compound, symmetry, case, method, remark, result, observed
Al2 Ca1 Cu4 Hf1, No. 187, "point defect W_{Hf}, substituted fraction x = 1/4", r2SCAN+SOC, -, ΔE_sub 2.25 eV, -
(001) Ag6 Au5 Zn1 surface, No. 71, 12.0 Å thick film, BEEF-vdW, doubtful: it includes the strain energy of another functional's geometry, surface energy per unit area 0.78 J m⁻², -
Mo5 Ta1 W1, No. 107, -, hybrid DFT (HSE06), -, DOS near E_F (about ±0.4 eV) 0.342 states/eV per atom, -
Hf2Te, C2/m, -, rev-vdW-DF2, -, calculated VBM–CBM gap 0.00 eV, -
(11-20) Ag1 Au1 surface, No. 187, 8.6 Å thick film, DFT (r2SCAN), -, calculated VBM–CBM gap 0.00 eV, -
paramontroseite VO2, -, "point defect Pt_{V}, substituted fraction x = 1/8", DFT (r2SCAN), -, DOS near E_F (about ±0.4 eV) 0.345 states/eV per atom; near-E_F spin polarization 99.68 %; net spin magnetic moment per cell 7 Bohr magnetons; largest local spin magnetic moment μ_spin 1.143 Bohr magnetons, -
Ag1 W7, No. 65, -, r2SCAN+rVV10+SOC, doubtful: it includes the strain energy of another functional's geometry, ΔH_f 0.18 eV per atom, -
Mn4GeS8, R-3m, "neutral Mn vacancy (site 1 of 2), 26-atom cell", DFT (r2SCAN), -, average outward movement of the atoms coordinating the defect site 0.000 angstrom; largest host-atom relaxation distance 0.289 angstrom, -
UAg2Tl2Se4, C2/m, "(010) surface, 4.2 Å film", DFT (r2SCAN), doubtful: it includes the strain energy of another functional's geometry, surface energy per unit area 0.42 J m⁻², -
(001) orthorhombic YPdAl surface, -, 3.8 Å thick film, r2SCAN+D3(BJ)-ATM, -, surface energy per unit area 1.48 J m⁻², -
(001) Ge1 O4 Si1 surface, No. 14, 9.4 Å thick film, DFT (r2SCAN), -, calculated VBM–CBM gap 3.34 eV, -
Hf3 La2 O9, No. 197, "point defect Sc_{Hf}, substituted fraction x = 1/6", DFT (PBEsol), -, ΔE_sub 2.51 eV, -
Li3 O4 Ta1, No. 217, -, DFT (LDA), doubtful: it includes the strain energy of another functional's geometry, ΔH_f -2.88 eV per atom, -
La1 Pd1 Sb2, No. 129, -, hybrid DFT (HSE06), -, DOS near E_F (about ±0.2 eV) 0.505 states/eV per atom, -
B2 Co1 Fe1 Ni2, No. 8, "point defect Ir_{Co}, substituted fraction x = 1/6", hybrid DFT (HSE06), -, DOS near E_F (about ±0.4 eV) 0.242 states/eV per atom; near-E_F spin polarization -6.85 %; largest local spin magnetic moment μ_spin 3.230 Bohr magnetons, -
N2 P1 Zr4, No. 63, "point defect O_{N}, substituted fraction x = 1/8", HISS, -, DOS near E_F (about ±0.4 eV) 0.358 states/eV per atom, -
(001) N1 Sc2 Zn1 surface, No. 63, 4.4 Å thick film, DFT (PBEsol), -, DOS near E_F (about ±0.2 eV) 0.831 states/eV per atom, -
zircon-type YVO4, -, "point defect Nb_{Y}, substituted fraction x = 1/6", hybrid DFT (HSE06), -, calculated widest band gap in the vicinity of the Fermi level 3.547 eV; calculated occupied-unoccupied gap 0.523 eV, "undoped YVO4 (I41/amd): optical gap 4.0 eV (absorption edge, approximate)"
Lu1 Sn2, -, "(001) thin film, thickness ~8 Å, Dy replacing the outermost Lu atoms", DFT (PBEsol), -, work function 3.71 eV, -
C7 Mo2 Nb1 Ta4, No. 8, "point defect V_{C}^{0} (next to 1 Mo, 2 Nb and 3 Ta), cell size N_atoms = 42", hybrid DFT (HSE06), -, DOS near E_F (about ±0.4 eV) 0.315 states/eV per atom, -
Ca1 Ni4 Sn2, No. 140, -, DFT (r2SCAN), -, cell volume per atom 16.3 Å³/atom, -
Mo3Rh5, Amm2, -, DFT (r2SCAN), -, DOS near E_F (about ±0.4 eV) 0.758 states/eV per atom, -
Ba3 In2 Sb4, No. 12, -, DFT (PBEsol), -, DOS near E_F (about ±0.4 eV) 0.256 states/eV per atom, -
α-CuGaO2, -, "point defect Al_{Ga}, 25% Al-doped", TASK, -, calculated widest band gap in the vicinity of the Fermi level 2.050 eV; calculated occupied-unoccupied gap 2.050 eV, "undoped CuGaO2 (R-3m): band gap 2.55 eV (powder, optical absorption)"